Sb2SeTe2 (space group R3m), +2% uniaxial strain along [11-20] / PBE+D3(BJ) / cell volume per atom: 29.7 Å³ per atom [measured: unstrained Sb2SeTe2 (R-3m): volume 30.32 Å³/atom (302 K, diffraction)]
Hf5TiN6 (space group P4/mmm) / AM05 / cell volume per atom: 11.1 Å³ per atom
LiCuIn2Se4 (space group I-4) / LDA / cell volume per atom: 24.3 Å³ per atom
CoNi4Si10 (space group I4/m), -2% biaxial strain in the (001) plane / r2SCAN / cell volume per atom: 12.6 Å³ per atom
ZrTiO4 (space group P-4m2) / PBEsol / cell volume per atom: 10.4 Å³ per atom
ordered CdSe0.4Te0.6 (space group I-4m2), at 2 GPa / PET-OMat-S (machine-learned potential) / cell volume per atom: 32.1 Å³ per atom
MgSn2O3 (space group P2_1/m), -1.2% uniaxial strain along [010] / PET-OMat-S+D3(BJ) (machine-learned potential) / cell volume per atom: 17.1 Å³ per atom
MoVS4 (space group P-6m2), +2% uniaxial strain along [1-100] / PBE+D3(BJ) / cell volume per atom: 17.1 Å³ per atom
In2PI (space group R3m), at 2 GPa / MACE-MPA-0+D3(BJ) (machine-learned potential) / cell volume per atom: 29.0 Å³ per atom
HgF2 (space group Fm-3m), at 5 GPa / PBEsol / cell volume per atom: 13.6 Å³ per atom [measured: HgF2 (Fm-3m) at ambient pressure: volume 14.17 Å³/atom (diffraction)]
ordered Ga0.75Al0.25As (space group Pmm2) / PBEsol / cell volume per atom: 22.7 Å³ per atom
ordered Cs0.5Li0.5BiO3 (space group R3) / PBEsol / cell volume per atom: 14.9 Å³ per atom
Mn6SnBi (space group P-6m2), -3% biaxial strain in the (11-20) plane / PBE / cell volume per atom: 13.9 Å³ per atom
zincblende cadmium monosulfide (space group F-43m) / LAK / cell volume per atom: 26.6 Å³ per atom [measured: volume 24.81 Å³/atom (diffraction)]
CrRuCuGa (space group P4mm), at 12 GPa / PBE / cell volume per atom: 12.8 Å³ per atom
ordered Hf0.5Zr0.25Ti0.25N (space group Cm) / PBE / cell volume per atom: 11.4 Å³ per atom
ordered W0.5Mo0.5Al5 (space group P312) / EAM (force field) / cell volume per atom: 17.0 Å³ per atom
B1 yttrium(III) nitride / PBE / cell volume per atom: 14.8 Å³ per atom [measured: volume 14.65 Å³/atom (diffraction)]
LaYAl2O6 (space group P-3m1) / PBE / cell volume per atom: 12.9 Å³ per atom
thortveitite-type In2Ge2O7 (space group C2/m), at 6 GPa / PET-OMAD-S (machine-learned potential) / cell volume per atom: 12.5 Å³ per atom [measured: In2Ge2O7 (C2/m) at ambient pressure: volume 12.73 Å³/atom (300 K, diffraction)]
SrMgGe (space group F-43m) / LDA / cell volume per atom: 27.1 Å³ per atom
BaMn2As2 (barium manganese arsenide) (space group I4/mmm), no spin / PBE / cell volume per atom: 20.0 Å³ per atom
ordered InSe0.125S0.125Te0.75 (space group Cmm2), +3% uniaxial strain along [010] / PET-OMat-S (machine-learned potential) / cell volume per atom: 33.1 Å³ per atom
Pb2SnSeTe2 (space group Imm2) / r2SCAN / cell volume per atom: 32.5 Å³ per atom
ZnGeO3 (zinc metagermanate) (space group R3m) / r²SCAN+D3(BJ) / cell volume per atom: 11.4 Å³ per atom
LaAg5 (space group P6/mmm) / MACE-MPA-0 (machine-learned potential) / cell volume per atom: 22.0 Å³ per atom
SnWSeTe3 (space group P3m1) / rev-vdW-DF2 / cell volume per atom: 27.2 Å³ per atom
ordered ZnS0.8Se0.2 (space group R3m) / PBEsol / cell volume per atom: 19.9 Å³ per atom
FePtNi2 (space group R-3m), -0.5% uniaxial strain along [0001] / SevenNet-l3i5 (machine-learned potential) / cell volume per atom: 12.5 Å³ per atom
Fe3Co2Ni7 (space group P-4m2), -1.2% biaxial strain in the (001) plane / SevenNet-0 (machine-learned potential) / cell volume per atom: 11.0 Å³ per atom
Zr2Nb3N5 (space group R-3m), at 4.5 GPa / PET-MAD-S 1.6 (machine-learned potential) / cell volume per atom: 11.1 Å³ per atom
LaPdCdCu (space group F-43m) / SevenNet-l3i5 (machine-learned potential) / cell volume per atom: 21.2 Å³ per atom